DFT results

[PBEsol+DMFT] IrPd3 (Pm-3m), on the lattice of IrRh3: maximum dynamically screened moment of a d shell in the paramagnetic state = 0.045 μB, maximum instantaneous local moment of a d shell = 0.765 μB, quasiparticle mass enhancement = 1.052
[PBEsol] plutonium (Pu) (#70): atomic volume = 17 Å³ per atom; vs lab value: Pu (P21/m): volume 20.04 Å³/atom (diffraction)
[OFR2] zirconium niobium carbide ZrNbC2 (#187), at 5 GPa: atomic volume = 12 Å³ per atom
[HSE06] lanthanum bismuth oxide LaBiO3 (#12) (remark: doubtful: two programs disagree under PBEsol): electron band mass = 1.24 m_0
[r²SCAN] scandium platinum boride Sc2Pt6B (#225): atomic volume = 15 Å³ per atom
[PBEsol] TiCoNi2 (P4/mmm), -2% biaxial strain in the (001) plane: strain perpendicular to the (001) plane = 1.923 %
[r²SCAN] Ca2SnO4 (I4/mmm), at 16 GPa: c44 = 73.21 GPa, aggregate shear-wave velocity V_S = 4.281 km/s, Θ_D (elastic) = 613.4 K
[CHGNet 0.3.0 (machine-learned potential)] iridium tungsten oxide IrWO4 (#109), +1.6% uniaxial strain along [100]: atomic volume = 12 Å³ per atom
[PBEsol] barium scandium tin fluoride BaScSnF (#129) (remark: without LO-TO splitting): ω_max(Γ) = 224 1/cm
[HSE06] iron nickel platinum germanide Fe2NiPtGe8 (#71): theoretical bandgap = 0.0 eV
[HSE06] YbCoIn2 intermetallic (#63) (remark: doubtful): N(E) within ~0.2 eV of E_F = 0.548 states/eV per atom
[PBEsol] bcc rhodium metal (remark: doubtful): magnetic moment = 0.4 Bohr magnetons per atom